Calculations on LaYAl2O6 (space group #121) with DFT-PBE yield a hole effective mass m_h* harmonically averaged over directions of 1.074 mₑ.
With PBE0, we obtain for ZnCr2O2Se2 (space group #8) (FM ordering) a magnetization M of 0.86 μB per atom.
With DFT-PBEsol, we obtain for TlLuTe2 (space group R-3m) a V/N of 32.0 A^3/atom.
With DFT-r2SCAN, we obtain for NbWMoSi6 (space group #44) a longest center-to-vertex distance in the Nb coordination polyhedron of 2.665 angstrom.
Calculations on NbRe2 (space group #139) with DFT-PBE (remark: doubtful) yield an average Fermi velocity of 5.917 10⁵ m/s.
In experiments on Ta2O5 (Pmmm) at ambient pressure, the volume is 12.73 Å³/atom (diffraction). With DFT-PBEsol, we obtain for B-tantalum(V) oxide (under 6 GPa pressure) a V/N of 11.4 A^3/atom.
With PBE+D3(BJ), we obtain for HfSnS2Se2 (space group P3m1) (+3% biaxial strain in the (0001) plane, other dimensions held) (remark: without LO-TO splitting) an ω_max(Γ) of 307 cm⁻¹.
With rev-vdW-DF2, we obtain for Sn2CdO3 (space group #129) a mass density of 5.763 g/cc, an average nearest-neighbor distance of 2.246 angstrom, a length of lattice vector a of 4.009 angstrom, a unit-cell parameter c of 14.26 angstrom and a ⟨d⟩ from the Cd site to its 4 NNs of 2.185 angstrom.
Calculations on FeCo3 (space group #221) with DFT-PBEsol (remark: doubtful) yield a bulk modulus of 221 GPa.
Calculations on silver nickel oxide (space group #115) with DFT-PBEsol yield a DOS near E_F (about ±0.2 eV) of 0.674 states/eV per atom.
Calculations on InGaSSe (space group #160) with r²SCAN+D3(BJ) yield a hole effective mass m_h* harmonically averaged over directions of 0.332 mₑ.
Calculations on Lu6ZnSnC2 (space group #123) with PET-MAD-S 1.6 (machine-learned potential) yield an elastic stiffness c44 of 64.92 GPa.